ScPdNi4 in F-43m, +3% uniaxial strain along [110]
functional: LDA
mean atomic volume: 12.1 A^3/atom

Zn3CdGe2O8 in R-3m
functional: r²SCAN
mean atomic volume: 10.9 A^3/atom

SnTeSe in Pmn21
functional: SG4
mean atomic volume: 29.3 A^3/atom

Ga2Ti4VTa in I4/mmm, -2% biaxial strain in the (001) plane
functional: GGA-PBEsol
mean atomic volume: 15.3 A^3/atom

MgAg2SnS4 in I-42m
functional: r²SCAN
mean atomic volume: 23.9 A^3/atom

Li4AgBr5 in R3m
functional: vdW-DF-C09
mean atomic volume: 26.2 A^3/atom

WMoSSe3 in Pmn21
functional: rVV10
mean atomic volume: 20.7 A^3/atom

NiYGe in P63/mmc
functional: PET-OMat-S (machine-learned potential)
mean atomic volume: 18.3 A^3/atom

Al5GaSbAs5 in P3m1
functional: r²SCAN
mean atomic volume: 23.9 A^3/atom

PdK2O2 in Immm
functional: r²SCAN
mean atomic volume: 16.2 A^3/atom

Zn3CdS4 in Pmm2
functional: GGA-PBEsol
mean atomic volume: 20.5 A^3/atom

NiNb in P4/mmm
functional: GGA-PBEsol
mean atomic volume: 13.7 A^3/atom

KTaN2 in I-42d
functional: PET-MAD-S 1.6+D3(BJ) (machine-learned potential)
mean atomic volume: 18.1 A^3/atom

BeCN2 in I-4m2, -2% uniaxial strain along [001]
functional: r²SCAN
mean atomic volume: 9.4 A^3/atom

GaInSc2O6 in P-3m1, -3% uniaxial strain along [0001]
functional: GGA-PBEsol
mean atomic volume: 11.9 A^3/atom

copper trifluoride (CuF3) in P6322
functional: PET-MAD-S 1.6 (machine-learned potential)
mean atomic volume: 10.6 A^3/atom

Rb2AuCuSe2 in C2/m, -1% uniaxial strain along [100]
functional: PET-MAD-S 1.6 (machine-learned potential)
mean atomic volume: 34.2 A^3/atom

AgLiO2 in C2/m
functional: MS-PBEl
mean atomic volume: 11.2 A^3/atom

VSb2 in I4/mcm
functional: HSE
mean atomic volume: 19.5 A^3/atom
observed: volume = 20.18 Å³/atom (293 K, diffraction)

β-niobium subnitride
functional: MS-PBEl
mean atomic volume: 13.4 A^3/atom

Hg5Mg2S7 in R3m
functional: r²SCAN+rVV10+SOC
mean atomic volume: 24.5 A^3/atom

ZnCd3Te4 in Amm2
functional: GGA-PBEsol
mean atomic volume: 32.5 A^3/atom

Al3Ni4Ta2Ge3 in I4/mmm
functional: HSE
mean atomic volume: 13.4 A^3/atom

germanium disulphide (GeS2) in I4/mcm
functional: r²SCAN+SOC
mean atomic volume: 19.4 A^3/atom
observed: GeS2 (I-42d): volume = 22.88 Å³/atom (diffraction)

Ga2Ag2CaSr in P-3m1
functional: HSE
mean atomic volume: 24.5 A^3/atom

GaPt2Mn in Fm-3m
functional: LDA
mean atomic volume: 14.1 A^3/atom

Si3GeSn2 in I-4m2, +1% biaxial strain in the (001) plane
functional: PET-OMAD-S (machine-learned potential)
mean atomic volume: 25.2 A^3/atom

GaIn2N2As in P3m1
functional: PET-OMAD-S (machine-learned potential)
mean atomic volume: 17.5 A^3/atom

CuVTiTa in Ama2
functional: r²SCAN+D3(BJ)
mean atomic volume: 14.6 A^3/atom

aluminium monoselenide (AlSe) in Pnnm
functional: r²SCAN+D4
mean atomic volume: 26.2 A^3/atom

Mg4CsP2As in P4/mmm
functional: LAK
mean atomic volume: 26.0 A^3/atom

CaNi2B2 in C2/c
functional: MACE-MPA-0 (machine-learned potential)
mean atomic volume: 12.2 A^3/atom